Computed values

Crystal; Space group; Case; Theory; Remark; Result; lab value
La₂PbSnO₆; No. 148; -; r2SCAN; -; E_form -2.59 eV per atom; -
Mg₂H₂O₃; No. 164; uniaxial [112̄0] strain of -3%; PET-OMAD-S+D3(BJ) (machine-learned potential); without LO-TO splitting; highest phonon wavenumber at q = 0 (without LO–TO splitting) 3747 1/cm; -
BaZnSiGe₂; No. 107; -; r2SCAN; -; V/N 21.8 A^3/atom; -
In₂Ga₂S₃Se; No. 8; -; rVV10; -; E_form -0.62 eV per atom; -
Ag2CdGeSe2Te2; C2; +0.5% uniaxial strain along [010]; PET-MAD-S 1.6 (machine-learned potential); -; wavenumber of the lowest-lying optical phonon at the Brillouin zone centre (negative if imaginary) 30.08 1/cm; -
Ti3IrGa5; P-62m; -; r2SCAN+SOC; -; E_form -0.55 eV per atom; -
Ga₄Al₃As₇; No. 160; -; HISS; -; "theoretical smallest valence-to-conduction band gap at the same k-point 2.226 eV; harmonic mean of the directional hole effective masses 0.224 m0"; -
Sr2Au3Ge; R-3m; +1.5% biaxial strain in the (0001) plane; HISS; -; "DOS near EF (about ±0.2 eV) 0.402 states/eV per atom; half-trace of the in-plane stress tensor (compression negative) 1.329 GPa"; -
HT-LiCoO₂; -; uniaxial [11̄00] strain of +2.4%; r2SCAN; without LO-TO splitting; highest phonon wavenumber at q = 0 (without LO–TO splitting) 602 1/cm; unstrained LiCoO2 (rhombohedral layered, R-3m): highest zone-centre phonon = 595 cm⁻¹ (Raman spectroscopy)
Ag4AuSn; C2; -; MS-B86bl; -; DOS near EF (about ±0.4 eV) 0.256 states/eV per atom; -
ZrPdIn; No. 194; -; SevenNet-l3i5 (machine-learned potential); -; V/N 19.4 A^3/atom; -
GdMnFeSi₂; No. 119; -; HSE06; -; magnetic moment 2.75 μ_B/atom; -